First-principles data

We ran r2SCAN+D3(BJ) on 3R-CCl2Lu2 (under 3 GPa pressure) and found that its average volume per atom is 18.9 Å3/atom.
We ran optB88-vdW on Ga2Li2STe3 (C2) (remark: doubtful: it includes the strain energy of another functional's geometry) and found that its heat of formation is -0.76 eV per atom.
We ran LDA on germanium disulphide (P42/nmc) (+3.6% shear deformation between [100] and [001]) and found that its E_strain is 0.995 meV/atom and its shear stress τ is 0.421 GPa.
We ran PBEsol on PbMgSSe (C2/m) and found that its average volume per atom is 27.3 Å3/atom.
We ran r2SCAN+rVV10 on Hf2S2Se4V (C2) and found that its heat of formation is -1.37 eV per atom.
We ran PBEsol on Sr2RuGa (R3m) (+1.5% biaxial strain in the (0001) plane) and found that its DOS within ~0.2 eV of E_F is 0.844 states/eV per atom, its Fermi velocity averaged over the Fermi surface is 3.401 10⁵ m/s, its E_strain is 5.010 meV/atom and its average in-plane normal stress (+ tensile, − compressive) is 1.565 GPa.
When LaYBi2 (R-3m) (+1% biaxial strain in the (10-10) plane) is calculated with PBEsol, the frequency of the lowest Γ-point optical mode (negative values denote imaginary frequencies) is 82.50 1/cm.
When AlBrFI (R3m) is calculated with BEEF-vdW (remark: without LO-TO splitting), the maximum zone-center phonon frequency (no LO-TO splitting) is 351 1/cm.
We ran LDA on GeO4Ti (Cmmm) and found that its calculated minimum direct energy gap is 1.151 eV.
We ran HSEsol on CGe3 (R-3m) and found that its calculated band gap E_g is 0.00 eV.
When unstrained SnSe2 (CdI2 type (C6), P-3m1) is measured, the smallest direct gap is 1.62 eV (direct transition, optical absorption). We ran HSE06 on stannic selenide (I-42d) (keeping the GeSe2 lattice) and found that its calculated minimum direct energy gap is 2.062 eV.
When Mo2NbW (P4/mmm) is calculated with r2SCAN, the average volume per atom is 16.2 Å3/atom.
We ran Stillinger-Weber (force field) on CdZn4Se2Te3 (R3m) and found that its B_0 is 62 GPa.
In experiments on unstrained NOTa (P21/c), the volume is 10.66 Å³/atom (diffraction). When β-NOTa (+0.8% equibiaxial strain in (010)) is calculated with r2SCAN+D3(BJ)-ATM+SOC, the average volume per atom is 10.7 Å3/atom.
We ran PET-OMAD-S (machine-learned potential) on Mo3Ta2Ti (P4/mmm) and found that its B_0 is 193 GPa.
When InN3Sc2 (P-3m1) (-0.5% uniaxial strain parallel to [0001]) is calculated with LDA, the average volume per atom is 11.2 Å3/atom.